Simulation summary

formula	space group	measured	functional	result
YSc2Fe9	R-3m, #166	-	r2SCAN meta-GGA	site moments (Y) -0.37 μB; site moments (Sc) -0.70 μB
Y3Sc3NiTe2	P-62m, #189	-	r2SCAN meta-GGA	site moments (Y) 0.06 μB; site moments (Sc) 0.12 μB; site moments (Ni) 0.10 μB
TlCe(SO4)2	R-3m, #166	-	r²SCAN+U	site moments (Ce) 0.96 μB
Rb2BaOsO4	I-4, #82	-	r2SCAN meta-GGA	site moments (Os) 0.80 μB; site moments (O) 0.14 μB
CaYNiO4	I4mm, #107	-	r²SCAN+U	site moments (Ni) 1.10 μB
Gd2Al3Ge4	Cmce	-	r2SCAN meta-GGA	site moments (Gd) 7.09 μB
FeNi	P-6m2, #187	Fe0.5Ni0.5 (alloy, Fm-3m): ordered moment = 2.6 μB (for Fe, neutron diffraction and magnetometry), ordered moment = 0.78 μB (single crystal, for Ni, 300 K, disordered, neutron scattering)	r2SCAN meta-GGA	site moments (Fe) 2.82 μB; site moments (Ni) 0.78 μB
ScCr2HfS6	R3, #146	-	r2SCAN meta-GGA	site moments (Sc) 0.05 μB; site moments (Hf) 0.05 μB
Y4IrIn3	P4/mmm	-	r2SCAN meta-GGA	site moments (Ir) 0.14 μB
CaZnCoF6	P-31c, #163	-	r²SCAN+U	site moments (Co) 2.65 μB
LiBaNiF6	Cc, #9	-	r²SCAN+U	site moments (Ni) 0.91 μB
Co2FeSi	P4/mmm, #123	Co2FeSi (L2_1 full Heusler, Fm-3m): ordered moment = 1.2 μB (for Co, 300 K, XMCD at L2), ordered moment = 2.6 μB (for Fe, 300 K, XMCD at L2)	r2SCAN meta-GGA	site moments (Co) 1.47 μB; site moments (Fe) 3.16 μB; site moments (Si) -0.04 μB
C20H20N6NiO10	P-1, #2	-	r²SCAN+rVV10	site moments (Ni) 1.66 μB
Fr4NpO5	I4, #79	-	r²SCAN+U	site moments (Np) 1.01 μB
NiSc2B4O10	P2_1/c, #14	-	r²SCAN+U	site moments (Ni) 1.67 μB
K3Ce2USe6	C2/m	-	r²SCAN+rVV10	site moments (Ce) 1.04 μB; site moments (U) 2.69 μB